Calculated properties

[PBE+D3(BJ)] antimony tritelluride (#166), two-dimensional (2D) nanosheet, 3L: E_vac − E_CBM = 4.27 eV
[DFT-PBE] ordered Si0.625Ge0.375 (#215), Sb at the Si position (Sb_Si) (next to 4 Si), substituted fraction x = 1/40: energy of substitution = 0.97 eV
[DFT-HSE06] KNi2O4Rb3 (#38): calculated E_gap = 3.82 eV
[DFT-r2SCAN] (0001) tripotassium phosphide surface (#194), slab thickness = 20.3 Å: calculated minimum vertical band gap = 0.611 eV
[PBEsol+D3] BiSb3Te6 (#8), neutral Te vacancy (V_Te) (site 4 of 6), 30 atoms per supercell, pure elements as reference (remark: doubtful: it includes the strain energy of another functional's geometry): formation energy E_f = 1.79 eV
[DFT (LDA)] indium(II) selenide, Pb at the In position (Pb_In) in a sheet, substituted fraction x = 1/18 (remark: doubtful): net spin magnetic moment per cell = 0.500 μB, highest spin magnetic moment among all atomic sites = 0.110 μB
[PBE+D3] In2Al3As4P (Imm2): calculated E_gap = 0.98 eV
[DFT-PBEsol] GeNiPd (#129): density of states within about 0.2 eV of the Fermi energy = 0.177 states/eV per atom
[PET-OMAD-S (machine-learned potential)] TiSn3S4Te3Se (Cm): G_VRH = 16.34 GPa, VRH Young's modulus = 41.85 GPa, highest phonon frequency at q = 0 for the cell used in the calculation = 317.2 cm⁻¹, ΔE_mix vs. C2/m TiSn3S4Te4 and C2/m TiSn3S4Se4 = 7.433 meV/atom, Poisson's ratio (Hill) = 0.280, polycrystalline P-wave velocity = 3.176 km/s
[DFT-PBE] (1 0 0) Cu2Sb2Sr surface (#129), slab thickness = 9.2 Å: calculated E_gap = 0.00 eV; vs experimental value: bulk Cu2Sb2Sr (P4/nmm): band gap = 0 eV (a metal, no gap)
[DFT-PBE] N5Ta4 (#87): volume per atom = 11.3 Å³ per atom
[DFT (LDA)] (0 0 1) B20 cobalt monosilicide surface, slab thickness = 11.0 Å: electron work function = 4.76 eV; vs experimental value: CoSi (P213): work function = 4.87 eV (polycrystal)
[DFT-PBEsol] fluorite-type nickel disilicide: density of states within about 0.4 eV of the Fermi energy = 0.287 states/eV per atom
[DFT (LDA)] (0 0 1) Sb2Zn surface (#205), slab thickness = 6.6 Å (remark: doubtful): density of states within about 0.2 eV of the Fermi energy = 0.306 states/eV per atom
[DFT-PBE] (10-10) HfN3Ti2 surface (#164), slab thickness = 8.0 Å: average distance from each atom to its closest neighbor = 2.034 Å, film thickness (nucleus to nucleus) = 6.820 Å, smallest interatomic separation = 1.957 Å
[DFT-r2SCAN] C2Ge2Si3Sn (#6), P at the C position (P_C) (next to 3 Si and 1 Sn), x_P = 25%: density of states within about 0.4 eV of the Fermi energy = 0.139 states/eV per atom
[DFT-PBE] (11-20) tungsten monocarbide surface (#186), slab thickness = 9.4 Å: density of states within about 0.2 eV of the Fermi energy = 0.497 states/eV per atom
[rigid-ion Morse (force field)] ordered Sn0.5Ge0.5O2 (#109): volume per atom = 10.7 Å³ per atom
[optB88-vdW] YScTa2O8 (P2), Mo substituting for Ta (site 1 of 2), 1 in 4: net spin magnetic moment per cell = 1 μB, highest spin magnetic moment among all atomic sites = 0.718 μB
[AM05] 4H-SiC (P63mc): calculated E_gap = 2.12 eV; vs experimental value: band gap = 3.26 eV (4H, 300 K)
[DFT-PBEsol] BaBi4O8Sr, two-dimensional (2D) nanosheet (remark: doubtful): E_vac − E_VBM = 4.92 eV
[PET-OMat-S (machine-learned potential)] dhcp aluminium, neutral vacancy (V_Al) (site 1 of 2), 48 atoms per supercell, pure elements as reference: formation energy E_f = 0.49 eV
[GLLB-SC] (1 1 0) zinc-blende gallium(III) phosphide surface, slab thickness = 7.8 Å: calculated E_gap = 2.35 eV; vs experimental value: bulk GaP (F-43m): band gap = 2.35 eV (an indirect gap, at 1.3 K)
[DFT-PBEsol] ordered Ge0.25Si0.75O2 (#81), neutral Si vacancy (V_Si) (site 1 of 2), 24-atom supercell: calculated largest gap near EF = 2.736 eV, calculated energy of the lowest unoccupied state relative to the highest occupied state = 1.012 eV
[DFT (LDA)] (0 1 0) AgAuNi2 surface (#12), slab thickness = 6.9 Å: electron work function = 4.83 eV
[DFT-PBEsol] (0 1 0) NiTi martensite surface, slab thickness = 8.0 Å: electron work function = 4.33 eV
[DFT-PBEsol] B33 ZrNi (Cmcm), (010) surface, 19.7 Å film: surface formation energy = 1.76 J m-2
[SCAN] CGeSi8Sn6 (#38) (remark: doubtful: it includes the strain energy of another functional's geometry): E_form = 0.30 eV atom⁻¹
[DFT-PBEsol] (10-10) Bi2Se surface (#164), slab thickness = 7.2 Å (remark: doubtful): density of states within about 0.2 eV of the Fermi energy = 0.378 states/eV per atom
[DFT-PBEsol] (11-20) 2H-Si0.5Ge0.5 surface, 3.9-Å-thick slab passivated with hydrogen: E_vac − E_VBM = 5.51 eV
[DFT-PBEsol] AlIrNb6 (#200): volumetric mass density = 9.593 g/cc, average distance from each atom to its closest neighbor = 2.608 Å, lattice constant a = 5.123 Å, mean Ir–neighbor distance (12 nearest neighbors) = 2.855 Å, mean Al–neighbor distance (12 nearest neighbors) = 2.872 Å
[PBE+D3(BJ)] tetradymite (Bi2Te2S) (R-3m), sheet, 2 layers: E_vac − E_VBM = 5.10 eV